First-principles data

ScRh3B [Pm-3m] was studied in MACE-MPA-0 (machine-learned potential), where its mean atomic volume equals 14.0 Å^3/atom. Measurements on ScRh3B (Pm-3m) find a volume of 13.56 Å³/atom (diffraction). Within HSE03, NiPd2Fe [P4/mmm] (+2% biaxial strain parallel to (001)) is found to have a net magnetization of 1.31 μB/atom. HgN6 [P21/c] (-1.5% biaxial strain parallel to (100)) was studied in HSE06+D3(BJ), where its calculated direct band gap equals 3.711 eV. triiron boride (Fe3B) [I-42m] ((001) biaxial strain, ε_∥ = +3%, ε_⊥ = 0) was studied in HSE06 hybrid DFT, where its net magnetization equals 2.00 μB/atom. Ag12Al5Zn [P-62m] was studied in HISS, where its calculated bandgap equals 0.00 eV. SrPtPb [P213] (-1.5% biaxial strain parallel to (001)) was studied in TASK, where its calculated bandgap equals 0.00 eV. Within HSE06 hybrid DFT, Cu2B2SSe3 [Pc] is found to have a mean atomic volume of 16.2 Å^3/atom. RbUO3Cl [P21/m] (under uniaxial strain of +2% in the [100] direction) was studied in r2SCAN meta-GGA, where its static dielectric constant ε_0 equals 9.9. Sn2AlTaO6 [R-3] was studied in HSE06 hybrid DFT, where its calculated bandgap equals 2.56 eV. Within PET-OMat-S (machine-learned potential), Na2MnS2 [Ibam] (remark: not the ground state) is found to have a lowest zone-center optical phonon frequency (negative if imaginary) of 55.16 cm⁻¹. Within MACE-MPA-0 (machine-learned potential), Cr2FePtNi2 [P4mm] is found to have an incompressibility of 170 GPa. Bi2S3 [P21/m] (on the lattice of Bi2Se3) was studied in PBEsol0, where its calculated direct band gap equals 2.530 eV and its median ħω of optical transitions equals 4.723 eV. Experimentally, Bi2S3 (Pnma) has a smallest direct gap of 1.7 eV (electrodeposited film).